Se (P3121): theory against experiment

C33
- calculated, PBEsol+D4: 118.7 GPa
- calculated, PBE+D3: 87.11 GPa
- calculated, PET-OMAD-S+D3(BJ) (machine-learned potential): 90.91 GPa
- calculated, PBEsol: 103.4 GPa
- calculated, PBE+D4: 100.6 GPa
- calculated, AM05: 86.08 GPa
- calculated, LDA: 117 GPa
- calculated, PBE+D3(BJ): 98.57 GPa
- calculated, PET-OMat-S+D3(BJ) (machine-learned potential): 70.63 GPa
- calculated, r²SCAN+rVV10: 90.3 GPa
- lab: 83.6 GPa (at room temperature, on a single crystal)

Band gap
- calculated, r2SCAN: 0.65 eV
- calculated, PBEsol: 0.37 eV
- calculated, rev-vdW-DF2: 0.45 eV
- calculated, PBE0+D4+SOC: 1.48 eV
- calculated, revPBE+D3: 0.60 eV
- calculated, PBEsol+D3: 0.36 eV
- calculated, r²SCAN+rVV10: 1.05 eV
- calculated, vdW-DF2: 0.64 eV
- calculated, mBJ: 0.79 eV
- calculated, HSE06@PBE: 1.00 eV
- calculated, LDA: 0.34 eV
- calculated, PW91: 0.45 eV
- calculated, PBEsol+D4: 0.22 eV
- calculated, HSE06: 1.07 eV
- lab: 1.74 eV (hexagonal, 300 K)
- lab: 1.79 eV
- lab: 1.8 eV (grey (trigonal))
- lab: 1.86 eV

C44
- calculated, PET-OMat-S+D3(BJ) (machine-learned potential): 29.98 GPa
- calculated, PET-OMAD-S+D3(BJ) (machine-learned potential): 46.5 GPa
- calculated, PBEsol+D4: 49.83 GPa
- calculated, r²SCAN+rVV10: 22.83 GPa
- calculated, AM05: 24.93 GPa
- calculated, PBEsol: 38.3 GPa
- calculated, PBE+D4: 40.57 GPa
- calculated, LDA: 49.4 GPa
- calculated, PBE+D3: 26.57 GPa
- calculated, PBE+D3(BJ): 37.21 GPa
- lab: 14.9 GPa (hexagonal, single crystal, 300 K)
- lab: 14.8 GPa (trigonal, single crystal, 298 K)

C11
- calculated, PET-OMAD-S+D3(BJ) (machine-learned potential): 51.72 GPa
- calculated, PET-OMat-S+D3(BJ) (machine-learned potential): 34.61 GPa
- calculated, r²SCAN+rVV10: 22.61 GPa
- calculated, AM05: 16.47 GPa
- calculated, LDA: 53.51 GPa
- calculated, PBEsol+D4: 52.61 GPa
- calculated, PBE+D3(BJ): 35.7 GPa
- calculated, PBEsol: 36.97 GPa
- calculated, PBE+D3: 23.79 GPa
- calculated, PBE+D4: 40.41 GPa
- lab: 18.7 GPa (hexagonal, single crystal, 300 K)
- lab: 19.8 GPa (at room temperature, on a single crystal)
- lab: 18.6 GPa (trigonal, single crystal, 298 K)

Electron mobility at 300 K
- calculated, PBEsol on HSE06 bands + spin-orbit coupling: 534 cm²/(V s)
- lab: 2 cm²/(V s) (293 K)

Highest zone-center phonon (calculated without LO-TO splitting)
- calculated, PBEsol: 201.1 cm⁻¹
- calculated, PBE+D3(BJ): 202.7 cm⁻¹
- calculated, CHGNet 0.3.0+D3(BJ) (machine-learned potential): 219.8 cm⁻¹
- calculated, PBE+D3(BJ)+SOC: 197.9 cm⁻¹
- calculated, LDA: 197.9 cm⁻¹
- calculated, rev-vdW-DF2: 196.8 cm⁻¹
- calculated, r²SCAN+rVV10: 230.4 cm⁻¹
- calculated, PET-OMat-S+D3(BJ) (machine-learned potential): 207.2 cm⁻¹
- calculated, revPBE+D3(BJ): 204.1 cm⁻¹
- calculated, PET-OMAD-S+D3(BJ) (machine-learned potential): 215.3 cm⁻¹
- calculated, optB88-vdW: 196.3 cm⁻¹
- calculated, PBEsol+D3(BJ): 199 cm⁻¹
- calculated, PBE+D3: 206.6 cm⁻¹
- lab: 237 cm⁻¹ (trigonal, A1 Raman)
- lab: 29.5 meV, or 238 cm⁻¹ (trigonal, A1 mode, Raman)

Lattice constant a
- calculated, PBE+D3(BJ): 4.06 Å
- calculated, LDA: 3.929 Å
- calculated, PBEsol: 4.031 Å
- calculated, rev-vdW-DF2: 4.115 Å
- lab: 4.366 Å (grey hexagonal)

Direct gap
- calculated, HSE06@PBE: 1.08 eV
- calculated, PBEsol+D4: 0.25 eV
- calculated, WC: 0.41 eV
- calculated, PBEsol: 0.41 eV
- calculated, r²SCAN+D3(BJ): 0.73 eV
- calculated, revPBE+D3(BJ): 0.36 eV
- calculated, LDA: 0.39 eV
- calculated, optB88-vdW: 0.55 eV
- calculated, PW91: 0.51 eV
- calculated, mBJ: 0.86 eV
- calculated, HSE06: 1.14 eV
- calculated, r2SCAN: 0.72 eV
- calculated, PBE: 0.48 eV
- calculated, PBE+SOC: 0.34 eV
- lab: 1.95 eV (smallest direct gap, at an unstated temperature)

Shear modulus
- calculated, PBE+D4: 21.23 GPa
- calculated, PBEsol: 19.63 GPa
- calculated, r²SCAN+rVV10: 11.19 GPa
- calculated, PBE+D3(BJ): 18.97 GPa
- calculated, PBE+D3: 14.4 GPa
- calculated, AM05: 11.89 GPa
- calculated, LDA: 26.44 GPa
- calculated, PBEsol+D4: 25.87 GPa
- calculated, PBEsol+D3(BJ): 29.55 GPa
- calculated, PET-OMAD-S+D3(BJ) (machine-learned potential): 14.74 GPa
- calculated, PET-OMat-S+D3(BJ) (machine-learned potential): 14.79 GPa
- lab: 9 GPa
- lab: 9.2 GPa (trigonal, isotropic value for single-crystal data)
- lab: 6.46 GPa (gray)

Lattice thermal conductivity at 300 K
- calculated, PET-OMat-S+D3(BJ) (machine-learned potential): 2.772 W/(m K)
- calculated, rev-vdW-DF2: 2.908 W/(m K)
- lab: 0.02 W/(cm K), or 2 W/(m K) (thermal conductivity, hexagonal, 300 K)
- lab: 2.04 W/(m K) (thermal conductivity, 300 K)
- lab: 2.1 W/(m K) (thermal conductivity, hexagonal, polycrystal, 298 K)